Simulation summary

GGA-PBE gives In2PSb in P3m1 (remark: doubtful) an elastic constant C44 of 19.00 GPa, a ν (Hill average) of 0.283, a hardness (Vickers, empirical estimate) of 3.389 GPa, a longitudinal sound velocity vl (polycrystalline) of 3.821 km s⁻¹, a polycrystalline shear wave velocity of 2.100 km s⁻¹ and a Debye characteristic temperature from elastic data of 221.4 K.

r²SCAN predicts that the point defect S_N (site 6 of 8) in GeSi2N4 in Pm, No. 6 (1 out of 16) has a total spin moment per cell of 1 μB and a largest atomic spin magnetic moment of 0.249 μB.

HSE06@PBE predicts that SnTlCsF6 in P3m1, No. 156 has a theoretical VBM–CBM gap of 6.32 eV.

B3LYP gives SnTiS4 in P-3m1, No. 164 a theoretical maximum gap around the Fermi energy of 1.423 eV and a theoretical energy gap between occupied and unoccupied states of 1.423 eV.

GGA-PBE predicts that N substituting for O (site 5 of 6) in MgZnO2 in Cm (5.56% N) has a unit cell dimension a of 11.84 Å, a cell length b of 3.322 Å, a c of 7.756 Å, an average bond length at the dopant site (4 nearest neighbors) of 2.034 Å and a per-atom volume change ΔV/V0 of 0.582 %.

GGA-PBEsol gives the neutral point defect Fe_Ru in Heusler SnFeRu2 (periodic cell with 32 atoms) an average outward breathing displacement of the defect's nearest neighbours of -0.039 Å and a maximum atomic displacement in the host lattice of 0.055 Å.

GGA-PBEsol predicts that the (001) surface of θ-Al2O3 in C2/m (10.9 Å film) has a surface energy per unit area of 1.68 J m-2. As measured, Al2O3 (phase not stated) has a mean surface energy of 0.9 J/m².

PET-OMAD-S (machine-learned potential) predicts that GeCSi4 in P-1, No. 2 has a bulk modulus B0 of 109 GPa.

GGA-PBEsol predicts that CuMg2 in Fddd, No. 70 has a cell volume per atom of 17.6 Å^3/atom. As measured, it has a volume of 18.22 Å³/atom (diffraction).

GGA-PBEsol predicts that Mg4TiN4 in P-43m has a theoretical maximum gap around the Fermi energy of 2.339 eV and a theoretical energy gap between occupied and unoccupied states of 2.339 eV.

GLLB-SC predicts that a freestanding sheet of α-SnSe (layer count 1) (remark: doubtful) has an electron effective mass m* of 0.14 m_0.

LDA (VWN) predicts that LaAu2 in P6/mmm has a density of electronic states g(E) within roughly 0.2 eV on either side of the Fermi level of 0.803 states/eV per atom and a Fermi velocity averaged over the Fermi surface of 4.567 10⁵ m/s.

PET-MAD-S 1.6+D3(BJ) (machine-learned potential) predicts that SnMg2SiN4 in I-4, No. 82 has an E_form of -0.97 eV atom⁻¹.

GGA-PBE gives Ba3C in P-31m, No. 162 a density of electronic states g(E) within roughly 0.4 eV on either side of the Fermi level of 0.929 states/eV per atom.

PET-OMat-S (machine-learned potential) gives MnP-type ZrTe in Pnma, No. 62 a cell volume per atom of 24.7 Å^3/atom. Experimentally, it has a volume of 24.20 Å³/atom (293 K, diffraction).

SevenNet-l3i5 (machine-learned potential) gives SrBa3Li2Na2H12 in P-4m2, No. 115 a cell volume per atom of 13.6 Å^3/atom.

GGA-PBE gives W2As3 in C2/m a unit cell dimension a of 13.48 Å, a cell length b of 3.308 Å, a c of 9.687 Å and a conventional-cell β of 124.8 deg. As measured, it has a = 13.322, b = 3.277, c = 9.593 Å (295 K, powder XRD, on the paper's own axes).

revPBE predicts that the TiHfS4(010) surface in Pc, No. 7 (slab thickness = 12.4 Å) (remark: doubtful: it includes the strain energy of another functional's geometry) has a surface energy per unit area of 0.61 J m-2.

r²SCAN predicts that AlGaSb2 in Pm, No. 6 has a unit cell dimension a of 7.548 Å, a cell length b of 4.358 Å and a c of 10.66 Å.

GGA-PBE gives the CoGe2(10-10) surface in P-3m1, No. 164 (slab thickness = 10.5 Å) a density of electronic states g(E) within roughly 0.2 eV on either side of the Fermi level of 0.751 states/eV per atom.

r²SCAN predicts that ScMg2 in P63/mmc, No. 194 has an E_form of 0.03 eV atom⁻¹.

GGA-PBE gives the (100) surface of TaWSi4 in C2/m (16.0 Å film) a surface energy per unit area of 2.16 J m-2.

GGA-PBEsol predicts that PdPtFe2 in Pmmm, No. 47 has a net magnetization of 1.64 μ_B/atom.

AM05 predicts that the point defect In_Sc (site 1 of 3) in AlSc5N6 in C2/m, No. 12 (1 out of 10) has a theoretical maximum gap around the Fermi energy of 0.483 eV and a theoretical energy gap between occupied and unoccupied states of 0.483 eV.

GGA-PBEsol gives the orthorhombic WP2(010) surface (slab thickness = 11.1 Å) an average nearest-neighbor distance of 2.277 Å, a film thickness t from the outermost nuclear positions of 10.16 Å and a minimum interatomic distance of 2.149 Å.

PBE+D3(BJ) gives a freestanding sheet of alpha-HgI2 (5L) a theoretical VBM–CBM gap of 1.15 eV. In experiments on bulk HgI2 (tetragonal, P42/nmc), the band gap is 2.13 eV (298 K).

GGA-PBE predicts that bcc Ta has a density of electronic states g(E) within roughly 0.4 eV on either side of the Fermi level of 1.323 states/eV per atom.

PET-MAD-S 1.6 (machine-learned potential) predicts that the WTiO5(100) surface in Pmn21, No. 31 (slab thickness = 3.8 Å) has a surface energy per unit area of 0.52 J m-2.

GGA-PBEsol gives the AlIn2P3(100) surface in I-4m2, No. 119 (slab thickness = 4.1 Å) an E_vac − E_CBM of 3.77 eV.

WC gives PdSe2 in Pa-3 a density of electronic states g(E) within roughly 0.4 eV on either side of the Fermi level of 0.558 states/eV per atom.

PET-OMat-S (machine-learned potential) predicts that the point defect Cl_C in MoTiC2 in R-3m, No. 166 (1 out of 14) has a substitution energy E_sub of 0.92 eV.

GGA-PBEsol gives the hexagonal close-packed Al(10-10) surface (slab thickness = 4.9 Å) an average nearest-neighbor distance of 2.733 Å, a film thickness t from the outermost nuclear positions of 2.463 Å and a minimum interatomic distance of 2.733 Å.